DFT results

rev-vdW-DF2 run on CrMn2I6 (C2/m), -0.5% biaxial strain in the (001) plane finished: max. atomic spin moment m_s = 4.324 μB, E(ε) − E(0) = 0.331 meV per atom, mean in-plane stress σ_∥ (positive = tensile) = -0.298 GPa
DFT (r2SCAN) run on HgNiC4N4S4 (I-4) finished: max. atomic spin moment m_s = 1.616 μB
hybrid DFT (HSE06) run on LaSm3N4 (Pm-3m), -1.2% uniaxial strain along [110] finished: max. atomic spin moment m_s = 4.968 μB
hybrid DFT (HSE06) run on Mg3MnO4 (Pmmm), biaxially strained by +0.8% in the (010) plane finished: max. atomic spin moment m_s = 4.340 μB
r2SCAN+D3(BJ) run on VPtS4 (Cm), moments aligned in the same direction finished: max. atomic spin moment m_s = 1.228 μB
r2SCANh run on BaCaMnO4 (I4mm), under uniaxial strain of +1.5% in the [001] direction finished: max. atomic spin moment m_s = 2.643 μB
hybrid DFT (HSE06) run on CuSnGeO5 (C2/c), keeping the CdSnGeO5 lattice finished: max. atomic spin moment m_s = 0.762 μB
LAK run on La2NiSnO6 (P4/mmm), pressurized to 1.5 GPa finished: max. atomic spin moment m_s = 1.702 μB
WC run on GdSH (P4/nmm) finished: max. atomic spin moment m_s = 6.946 μB
revPBE0 run on CdMnSSe (Pmm2), spins alternating (110) planes finished: max. atomic spin moment m_s = 4.383 μB
PBEsol+SOC run on GdOF (Cmme) finished: max. atomic spin moment m_s = 6.741 μB, maximum absolute local orbital moment = 0.014 μB
DFT (PBEsol) run on Sr2NiO4 (Fd-3m) finished: max. atomic spin moment m_s = 1.986 μB
r2SCAN+SOC run on Ba2UCoS6 (Fm-3m) finished: max. atomic spin moment m_s = 1.182 μB, maximum absolute local orbital moment = 0.511 μB
HISS run on Mn2CrSiS6 (R3), keeping the Mn2CrGeS6 lattice finished: max. atomic spin moment m_s = 4.439 μB
DFT (PBEsol) run on SnZrVS6 (P3m1) finished: max. atomic spin moment m_s = 1.440 μB
hybrid DFT (HSE06) run on ordered Ba0.5Sr0.5Co2O4 (P-3), under uniaxial strain of -3% in the [0001] direction finished: max. atomic spin moment m_s = 2.917 μB
r2SCAN+rVV10 run on Ca3Mn2O7 (I4/mmm) (remark: not the ground state) finished: max. atomic spin moment m_s = 2.679 μB
r2SCAN+rVV10 run on molysite (FeCl3) (remark: not the ground state) finished: max. atomic spin moment m_s = 4.039 μB [experimental value: ordered moment = 4.3 μB (for Fe, at 4.2 K, by neutron diffraction)]
r2SCAN+rVV10 run on CuFeBr2I2 (P1), biaxially strained by -1% in the (001) plane finished: max. atomic spin moment m_s = 3.712 μB, E(ε) − E(0) = 0.346 meV per atom, mean in-plane stress σ_∥ (positive = tensile) = -0.177 GPa
DFT (r2SCAN) run on La3FeInS7 (P63) (remark: not the ground state) finished: max. atomic spin moment m_s = 3.474 μB
DFT (r2SCAN) run on α-MnMoO4-type CrVO4 finished: max. atomic spin moment m_s = 2.780 μB [experimental value: CrVO4 (CrVO4 type, Cmcm): ordered moment = 2.1 μB (for Cr, neutron diffraction)]
mBEEF run on Pb2ErSbO6 (Fm-3m) finished: max. atomic spin moment m_s = 2.670 μB
BLYP run on Cr4PtPd2Ni3 (P4mm) (remark: not the ground state; doubtful) finished: max. atomic spin moment m_s = 0.490 μB
DFT (PBEsol) run on PdNiF6 (R-3), 90° spiral spin structure finished: max. atomic spin moment m_s = 1.503 μB, energy relative to the FM-initialized state = 9.485 meV per Ni atom
DFT (r2SCAN) run on MnCN2 (P-6m2), keeping the FeCN2 lattice finished: max. atomic spin moment m_s = 4.274 μB
hybrid DFT (HSE06) run on Mg4MnCd3S4Te4 (Cm) finished: max. atomic spin moment m_s = 4.501 μB
HSE12s run on K2RuF6 (P-3m1) finished: max. atomic spin moment m_s = 1.722 μB
DFT (PBEsol) run on BiFe2F9 (P321), keeping the BiCo2F9 lattice finished: max. atomic spin moment m_s = 4.173 μB
AM05 run on W2Fe3Si (P63/mmc), spins up-up-down finished: max. atomic spin moment m_s = 0.939 μB, total energy with respect to the ferromagnetically initialised state = 77.77 meV per Fe atom
LDA+U run on Na6CrFeSi2C2O14 (Pm), strained +2.25% in shear between [010] and [100] (remark: not the ground state) finished: max. atomic spin moment m_s = 4.212 μB
hybrid DFT (HSE06) run on Ni2Ti3O8 (C2/m) finished: max. atomic spin moment m_s = 1.725 μB
PBEsol+SOC run on C14H16Cu2N8S4 (P-1), at 0.5 GPa finished: max. atomic spin moment m_s = 0.419 μB, maximum absolute local orbital moment = 0.021 μB